Calculations on BrCa₄ClF₆ (space group Pm) with r2SCAN (remark: doubtful: it includes the strain energy of another functional's geometry) yield an E_f of -3.78 eV/atom.

Calculations on zinc-blende AlP(110) surface (slab thickness = 11.6 Å) with HSE06@PBE yield a theoretical lowest direct band-gap energy E_dir of 2.470 eV. As measured, bulk AlP (zincblende, F-43m) has a smallest direct gap of 3.63 eV (4 K, optical).

Calculations on GeO₈SiSn₂ (space group P1) with PBEsol yield a theoretical E_gap of 2.19 eV.

With r2SCAN, we obtain for Al₃AsInSb₃(11-20) surface (space group R3m) (slab thickness = 8.7 Å) a VBM depth below vacuum of 4.84 eV.

Calculations on MoO₃SW (space group Amm2) with revTPSS yield a D(E) averaged from about 0.4 eV below to about 0.4 eV above EF of 0.425 states/eV per atom.

With MS2, we obtain for Al substituting for Zn (next to 1 Se and 3 Te) in Zn2SeTe (space group P3m1) (25% Al) a theoretical maximum bandgap in the neighbourhood of the Fermi energy of 0.601 eV and a theoretical E_gap (HOMO-LUMO) of 0.000 eV. As measured, undoped ZnSe0.5Te0.5 (alloy, F-43m) has a band gap of 2.12 eV.

With PBEsol+D3, we obtain for Al₂AsP (space group R3m) (-1.2% biaxial strain in the (0001) plane ({111} of the parent cubic lattice)) a theoretical maximum bandgap in the neighbourhood of the Fermi energy of 1.147 eV and a theoretical E_gap (HOMO-LUMO) of 1.147 eV.

Calculations on the neutral O self-interstitial in O₈Ti₃Zr (space group Pm) (24-site supercell, all Δμ = 0 relative to the elemental phases) with MACE-MPA-0 (machine-learned potential) (remark: doubtful) yield a ΔEf of 0.87 eV.

With AM05, we obtain for the (11-20) surface of ScCu2N2Cl (space group P-6m2) (9.5 Å film) an E_vac − EF of 4.49 eV.

Calculations on 3R-GaSe with PET-OMAD-S+D3(BJ) (machine-learned potential) yield a mean atomic volume of 22.9 A^3/atom. In experiments on GaSe (P63/mmc), the volume is 24.24 Å³/atom (diffraction).

Calculations on CsI₂Rb(11-20) surface (space group R-3m) (slab thickness = 13.5 Å) with revPBE yield a VBM depth below vacuum of 4.67 eV.

Calculations on a (10-10) film of SZn (roughly 10 angstroms thick) with HSE06 yield a theoretical lowest direct band-gap energy E_dir of 3.534 eV.

With r2SCAN, we obtain for HfO₈Ti₂V (space group Cmmm) (remark: doubtful: the average over energy may be far from the value at the Fermi level itself, and can even change the other way) a D(E) averaged from about 0.4 eV below to about 0.4 eV above EF of 0.229 states/eV per atom.

Calculations on Rb12IClBr10 (space group C2/m) with r2SCAN yield an E_f of -2.05 eV/atom.

With PBE, we obtain for zinc-blende SeZn(110) surface (space group F-43m) (slab thickness = 10.0 Å) a surface energy σ of 0.40 J m-2. Experiment gives it a surface energy of 0.6 J/m² ((110) face, fracture energy, fracture experiments).

Calculations on FeGaMo(100) surface (space group I4mm) (slab thickness = 7.1 Å) with PBEsol (remark: doubtful) yield a mean nearest-neighbour distance of 2.423 angstrom, a distance between the top and bottom atomic planes of the slab of 5.864 angstrom and a minimum nearest-neighbour distance of 2.323 angstrom.

Calculations on substitutional Bi on the Sn site in ilmenite-type O₃SnZn (space group R-3) (1/8 substitution) with MACE-MPA-0 (machine-learned potential) yield a ΔE_sub of 2.32 eV.

Calculations on the (0001) surface of WMo3 (space group R-3m) (5.5 Å film) with PBE yield an E_vac − EF of 4.04 eV.

With vdW-DF-cx, we obtain for Ni₃Sb₂Sn₂ (space group C2/m) a theoretical E_gap of 0.00 eV.

Calculations on Al₅As₃PSb (space group R3m) with LDA (remark: doubtful: it includes the strain energy of another functional's geometry) yield an E_f of -0.41 eV/atom.

Calculations on B20 MnSi(001) surface (slab thickness = 6.7 Å) with PBEsol yield a net magnetic moment μ of 0.85 μB/atom.

With MACE-MPA-0+D3(BJ) (machine-learned potential), we obtain for a sheet of GaS (space group P-6m2) (number of layers: 4) a cleavage energy of 0.33 J m-2.

Calculations on AlB₂N₃(010) surface (space group Cm) (slab thickness = 6.6 Å) with HSE06@PBE yield a theoretical lowest direct band-gap energy E_dir of 3.427 eV.

Calculations on β′-AgZn (space group Pm-3m) with r2SCAN yield a D(E) averaged from about 0.4 eV below to about 0.4 eV above EF of 0.225 states/eV per atom.